| crystal | space group | case | theory | remark | result | measured |
|---|---|---|---|---|---|---|
| rutile-type rhodium(IV) oxide | - | - | PBE | - | ρλ along the c-axis 12.13 10⁻¹⁶ Ω m² | - |
| MnSe (manganese monoselenide) | R-3m | - | PBEsol | - | unit cell dimension a 3.754 angstrom; cell length c 9.142 angstrom | - |
| In6P5As | C222 | point defect V(P)× (site 2 of 3), 24-atom cell, from the pure elements | r²SCAN | - | E_f 2.83 eV | - |
| In2Al5 | R-3m | - | PBE | - | unit cell dimension a 3.079 angstrom; cell length c 50.71 angstrom; D_calc 4.362 g cm⁻³; nearest-neighbor distance averaged over all atoms 2.891 angstrom; min. internuclear distance 2.815 angstrom | - |
| CdSnSi2O7 | C2 | - | MACE-MPA-0 (machine-learned potential) | - | volume 12.4 Å^3/atom | - |
| TaNbSb2 (010) surface | Imm2 | 3.7 Å film | PBEsol | - | E_surf 1.49 J m⁻² | - |
| YNbO4 (yttrium orthoniobate) | P21 | - | PBEsol | - | calculated E_g 2.61 eV | YNbO4 (monoclinic fergusonite, C2/c): band gap = 4.55 eV (powder, UV-vis diffuse reflectance) |
| NbW2SiGe5 (010) surface | Cm | 9.3 Å film | PET-OMat-S (machine-learned potential) | - | E_surf 1.55 J m⁻² | - |
| AlGa3P4 | P-42m | under +2.4% of biaxial strain in the (001) plane | PBEsol | - | unit cell dimension a 5.576 angstrom; cell length c 5.318 angstrom | - |
| Cs2TiCl3Br3 (11-20) surface | R3m | 7.4 Å film | PBEsol | - | EA 4.60 eV | - |
| B2AsSb (11-20) surface | R3m | 3.5 Å film | PBEsol | - | ionization energy 5.14 eV | - |
| Pb2SeSO6 | Pm | - | r²SCAN+rVV10 | doubtful: it includes the strain energy of another functional's geometry | enthalpy of formation -1.36 eV per atom | - |